Compound & Symmetry & System & Functional & Cell volume per atom [Å³/atom] & experimental value \\
\hline
Cu1 Ga2 Na1 O4 & #187 & - & PBEsol+U & 11.6 & - \\
CaTiN2 & Pmmn & - & DFT-PBEsol & 13.1 & volume = 13.41 Å³/atom (293 K, diffraction) \\
Mg6PtAg & I4/mmm & - & DFT-r2SCAN & 19.2 & - \\
Zr3PtSe8 & P-3m1 & at 3 GPa & HSE06+D3(BJ) & 21.5 & - \\
Pt2InSn & P4/mmm & - & BEEF-vdW & 19.1 & - \\
Cd3 Mg1 S2 Se2 & #6 & - & DFT-PBEsol & 25.8 & - \\
gahnite (ZnAl2O4) & - & - & r²SCAN+D3(BJ) & 9.3 & volume = 9.44 Å³/atom (diffraction) \\
Ga1 H2 K1 & #63 & - & DFT-PBEsol & 17.6 & - \\
Fe2 Ni1 Pt1 & #166 & - & HSE03 & 13.3 & - \\
Al2WO6 & P-31m & - & r²SCAN-L & 9.4 & - \\
Hg4 Se3 Te1 & #160 & +1.2% (11-20) biaxial strain & Stillinger-Weber (force field) & 29.8 & - \\
Cd1 Cu1 Mg1 Se4 Zn1 & #82 & under 6 GPa & DFT-r2SCAN & 22.4 & - \\